SrCd2P2 (P-3m1): calculated and measured properties

### Band gap
| source | value | notes |
|---|---|---|
| HSEsol | 1.51 eV | calculated |
| GLLB-SC | 1.61 eV | calculated |
| PBEsol+D3(BJ) | 1.02 eV | calculated |
| PBEsol | 0.77 eV | calculated |
| GW (G0W0 from r2SCAN) | 1.50 eV | calculated |
| r2SCAN | 1.22 eV | calculated |
| DD-r2SCANH with spin-orbit coupling | 1.67 eV | calculated |
| r2SCAN-L | 1.05 eV | calculated |
| WC | 0.60 eV | calculated |
| LDA | 0.54 eV | calculated |
| HSE06 | 1.48 eV | calculated |
| r2SCAN+rVV10 | 1.24 eV | calculated |
| AM05 | 0.83 eV | calculated |
| PBE | 0.72 eV | calculated |
| measured | 1.29 eV | a direct gap, at 298 K, by photoluminescence, on a powder |

### Lattice constant a
| source | value | notes |
|---|---|---|
| r2SCAN | 4.358 Å | calculated |
| PBE | 4.38 Å | calculated |
| PBEsol | 4.315 Å | calculated |
| measured | 4.338 Å | powder, Guinier X-ray diffraction |

### Lattice constant c
| source | value | notes |
|---|---|---|
| PBE | 7.319 Å | calculated |
| PBEsol | 7.191 Å | calculated |
| r2SCAN | 7.302 Å | calculated |
| measured | 7.269 Å | powder, Guinier X-ray diffraction |